Simulation summary

At the PBEsol level, a neutral In-on-Te antisite in InTe (I4/mcm) (32-atom cell) (remark: doubtful: the result may have an error that comes from the set-up or the analysis) shows an average outward displacement of the defect's nearest neighbors of -0.242 Å. According to r2SCAN, Sr₂Pd₃Pt (R3̄m) has an average volume per atom of 20.2 Å³/atom. At the MACE-MPA-0 (machine-learned potential) level, Pt₂Si (diplatinum silicide) (P6̄2m) shows an average volume per atom of 14.8 Å³/atom. Experiment gives Pt2Si (I4/mmm) a volume of 15.49 Å³/atom (diffraction). According to PBEsol, the (010) surface of InGaSb2 (Cm) (8.6 Å film) has an E_surf of 0.46 J/m^2. At the PBE+D3(BJ) level, the (110) face of GaP (gallium phosphide) (11.5 Å film) shows an ionisation energy of 5.34 eV. In experiments on the (110) surface of GaP (F-43m), the ionisation energy is 5.95 eV ((110) face). At the r2SCAN level, Ag₂PdH₄ (I4/mmm) shows an average volume per atom of 10.7 Å³/atom. At the HSEsol level, a thin (112̄0)-oriented layer of TaN (tantalum nitride) (about 7 Å thick) (remark: doubtful: this k-mesh is coarse for a metal) shows a work function Φ of 4.65 eV. According to PET-MAD-S 1.6+D3(BJ) (machine-learned potential), ZrSn₂PtSe₈ (P2/m) has an average volume per atom of 25.2 Å³/atom. At the PBE level, the point defect Al_As⁰ (site 3 of 4) in ordered In₀.₄Al₀.₆As₀.₈Sb₀.₂ (Cm) (30-atom cell, from the pure elements) shows a defect formation enthalpy ΔHf of 2.41 eV. At the optB88-vdW level, the point defect v_O⁰ (site 2 of 3) in ordered Hf₀.₂₅Ti₀.₇₅O₂ (C222) (36-atom cell) (remark: doubtful) shows a net spin magnetisation per cell of 0.104 μ_B and a maximum site-projected spin moment of 0.026 μ_B. According to LDA, InGa3Al2P6 (Pmm2) has a theoretical largest Eg near the Fermi energy of 1.225 eV and a theoretical energy gap between occupied and unoccupied states of 1.225 eV. At the optB88-vdW level, the (001) face of Li₉Bi₂Sb (Immm) (21.0 Å film) shows a theoretical minimum direct band gap of 0.797 eV. According to PET-MAD-S 1.6 (machine-learned potential), the (100) surface of HfO2 (Pca21) (10.5 Å film) has an E_surf of 1.52 J/m^2. At the PET-OMAD-S (machine-learned potential) level, Pd₁₂ZrGe₂Si₃ (P6̄) shows a Hill shear modulus of 30.84 GPa, an E_VRH of 87.10 GPa, a C11 of 234.2 GPa, a C12 of 167.4 GPa, a C13 of 169.4 GPa and a C33 of 156.7 GPa. According to GFN1-xTB (tight binding), an isolated sheet of ordered NbMo₀.₅W₀.₅Se₄ (remark: doubtful: the cells may differ in a second way, such as a distortion that only some of them made, so their differences needn't come from the stated change) has an E_mix (reference: NbWSe₄ and NbMoSe₄ sheets of the same type) of -1.517 meV/atom. At the r2SCAN level, an isolated sheet of ordered Ta₀.₅Nb₀.₅S₂ (remark: doubtful: the cell and its end members may not have kept one structure) shows an E_mix (reference: TaS₂ and NbS₂ sheets of the same type) of -4.499 meV/atom. According to PBEsol, the point defect Al_Si in Cs₂SiSe₃ (C2/m) (16.7% Al) (remark: doubtful: the moment doesn't fit the electron count, so bands are partly filled on this k-mesh) has a theoretical largest Eg near the Fermi energy of 2.156 eV and a theoretical energy gap between occupied and unoccupied states of 0.000 eV. At the PBEsol level, Nb2P2SeS (C2) shows an average volume per atom of 16.4 Å³/atom. According to PBE, the (100) face of TaW₂ (Fmmm) (6.4 Å film) (remark: doubtful: the cell's symmetry or starting geometry may have kept it from a lower structure) has a work function Φ of 4.03 eV. At the PBEsol level, the (112̄0) face of InGa₂As₃ (P3m1) (8.2 Å film) shows an electron affinity (EA) of 3.98 eV. According to RPBE, the (001) face of Ni₃Al₄ (C2/m) (4.5 Å film) has a DOS within ~0.2 eV of EF of 0.605 states/eV per atom. At the PBE+D4 level, the (010) face of Ga₃AsBi₂ (Imm2) (6.5 Å film) (remark: doubtful: it includes the strain energy of another functional's geometry) shows an E_surf of 0.59 J/m^2. At the r2SCAN level, the point defect Ga_Sn in zincblende Sn₀.₅Ge₀.₅ (1 in 16) (remark: doubtful) shows a DOS within ~0.4 eV of EF of 0.117 states/eV per atom. According to PET-OMat-S+D3(BJ) (machine-learned potential), a neutral Al-on-P antisite (next to 4 In) in In2Ga2AlP5 (Cm) (30-atom cell, from the pure elements) has a defect formation enthalpy ΔHf of 2.56 eV. At the LDA level, the point defect v_Cd⁰ (site 2 of 4) in ordered Cd₀.₆Hg₀.₂Zn₀.₂Se (Cm) (40-atom cell, from the pure elements) (remark: doubtful: it includes the strain energy of another functional's geometry) shows a defect formation enthalpy ΔHf of 3.19 eV. According to PBEsol, an isolated sheet of MoSe₂ (molybdenum diselenide) has an ionisation energy of 5.39 eV. At the RPBE level, the (010) face of In₂AlP₃ (Imm2) (6.1 Å film) shows an electron affinity (EA) of 4.46 eV. At the r2SCAN level, the (112̄0) face of GeSb₂Se₄ (R3̄m) (9.6 Å film) (remark: doubtful: the cell's symmetry or starting geometry may have kept it from a lower structure) shows a DOS within ~0.2 eV of EF of 0.266 states/eV per atom. At the r2SCAN level, the point defect Ga_Hg in SrHg (Pm3̄m) (1 in 16) shows a lattice parameter along the a axis of 3.962 Å, an average nearest-neighbor distance at the 8-coordinate dopant site of 3.400 Å and a ΔV_atom/V_atom of -0.320 %. At the r2SCAN level, Ge substituting for As in Al3NPAs (P3m1) (25% Ge) shows a lattice parameter along the a axis of 3.631 Å, a unit-cell edge length c of 9.191 Å, an average nearest-neighbor distance at the 4-coordinate dopant site of 2.392 Å and a ΔV_atom/V_atom of -0.434 %. According to MACE-MPA-0 (machine-learned potential), Pt₅Pd₂NiSi₈ (Pm) has an E_f of -0.63 eV/atom. According to PBE, the (001) face of MoPt2-type VPt₂ (Immm) (16.8 Å film) has an E_surf of 2.19 J/m^2.